SrC2O2N2 (R3c): calculated and measured properties

Volume: experiment: 12.28 Å³/atom (diffraction) | calculated: r2SCANh 12.2 Å³/atom; hybrid DFT (HSE06) 12.47 Å³/atom; DFT (r2SCAN) 12.25 Å³/atom